Formula; Symmetry; System; Functional; V/N [Å^3/atom]; expt.
C4N5S3; P-1; at 2 GPa; HSE06+D3(BJ); 12.3; C4N5S3 (P-1) at ambient pressure: volume = 13.91 Å³/atom (293 K, diffraction)
Ir₂TaW₃; Cmmm; -; r2SCAN+rVV10; 15.5; -